2H-MoTe2 [P63/mmc] / rev-vdW-DF2 / density 7.666 g/cc / average distance from each atom to its closest neighbor 2.731 angstrom / a 3.534 angstrom / c lattice constant 14.07 angstrom / shortest Mo nearest-neighbor distance 2.731 angstrom; vs lab value: density 7.7 g/cm³, a = 3.52, c = 13.91 Å (single crystal, 100 K, single-crystal X-ray diffraction)
MgZnO2 [Cm], (100) in-plane biaxial strain of -1% / rigid-ion Morse (force field) / strain energy Es 1.278 meV/atom / average in-plane stress (tensile positive) -1.705 GPa
Ba2TiSnO6 [P4/mmm], (110) in-plane biaxial strain of -1% / PET-OMat-S (machine-learned potential) / volume per atom 13.7 Å³/atom
Ti4Ge3C [P-43m] / LAK / calculated electronic band gap 0.00 eV
InYN2 [R3m] / PET-MAD-S 1.6+D3(BJ) (machine-learned potential) / elastic stiffness constant C44 25.58 GPa / Poisson's ratio (Hill) 0.364 / polycrystalline longitudinal elastic wave velocity vl 5.454 km s⁻¹ / transverse wave speed cT in a polycrystalline solid 2.523 km s⁻¹ / elastic-constant Debye temperature TD 330.0 K
Y2HfTiO7 [Cm] / GGA-PBE / calculated minimum direct band gap 4.349 eV
FeAl [Pm-3m], at 2.5 GPa / LDA / average DOS within approximately ±0.2 eV of the Fermi level 1.048 states/eV per atom / ⟨vF⟩ 3.279 10⁵ m/s / degree of spin polarisation around EF -73.88 % / maximum local spin moment 0.791 μ_B; vs lab value: FeAl (Pm-3m) at ambient pressure: ordered moment 0 μB (for Fe)
SnGeO4 [Cmmm] / rev-vdW-DF2 / volume per atom 11.2 Å³/atom
MgZrOs2C4 [P4mm] / GGA-PBE / calculated electronic band gap 0.00 eV
nickel digermanide [Cmce], biaxially strained by +2% in the (001) plane, cell otherwise fixed / vdW-DF-cx / average DOS within approximately ±0.4 eV of the Fermi level 0.394 states/eV per atom / average in-plane stress (tensile positive) 5.145 GPa
GeSiS4 [I-4], biaxially strained by +2% in the (001) plane, cell otherwise fixed / GGA-PBEsol / effective mass of electrons 0.95 m0
SrCa [Pm-3m] / PET-OMat-S (machine-learned potential) / ΔHf 0.03 eV per atom
Sn5SbAs6 [Cm], (100) in-plane biaxial strain of -1% / PBE+D3(BJ) (remark: doubtful: it includes the strain energy of another functional's geometry) / strain energy Es -1.925 meV/atom
PbSi3CGe3 [Pmm2], (100) in-plane biaxial strain of -1% / GGA-PBEsol / a 3.636 angstrom / unit-cell edge length b 7.905 angstrom / c lattice constant 5.343 angstrom / density 5.637 g/cc / average distance from each atom to its closest neighbor 2.209 angstrom / shortest C nearest-neighbour distance 1.930 angstrom
ZrSSe, two-dimensional crystal, in-plane strain: +1.5%, biaxial / r²SCAN / average distance from each atom to its closest neighbor 2.624 angstrom / thickness t measured between outermost atomic centres 2.942 angstrom / shortest Zr nearest-neighbour distance 2.580 angstrom / d_max from Zr to its first coordination shell 2.713 angstrom
Al2PAs [R3m] / GGA-PBEsol / hole effective mass (harmonic mean over directions) 0.278 m0 / Hill-averaged shear modulus GH 42.52 GPa / Hill-averaged Young's modulus 108.2 GPa / elastic stiffness constant C11 144.3 GPa / elastic stiffness constant C12 51.21 GPa
L12 AuAg3 [Pm-3m] / r²SCAN / volume per atom 17.4 Å³/atom
Pb3Sn2S2Se3 [R3m], (001) in-plane biaxial strain of -3% / GGA-PBE / volume per atom 27.4 Å³/atom
indium monotelluride [P6_3/mmc], uniaxial strain ∥ [11-20]: +1.6% / PBE+D3(BJ) / strain energy Es 1.199 meV/atom / σ_uniaxial (tensile > 0) 0.673 GPa
Sn3Si2Ge5 [R3m] / GFN1-xTB (tight binding) / Hill-averaged shear modulus GH 24.81 GPa / Hill-averaged Young's modulus 65.77 GPa / elastic stiffness constant C11 94.62 GPa / elastic stiffness constant C12 46.93 GPa / elastic stiffness constant C13 41.15 GPa / elastic stiffness constant C33 119.0 GPa
Li2NiZrO4 [C2/m], uniaxial strain ∥ [010]: -1.6% / GGA-PBE / magnetic moment per atom 0.25 Bohr magnetons per atom
GeSi4 [R3m] / GGA-PBEsol / effective mass of electrons 0.26 m0
HfTiV2O8 [Imm2], biaxially strained by +1.6% in the (001) plane, cell otherwise fixed / PET-OMat-S (machine-learned potential) / strain energy Es 7.860 meV/atom / average in-plane stress (tensile positive) 6.703 GPa
InGaSeTe [R3m] / HSE06@PBE / calculated electronic band gap 0.87 eV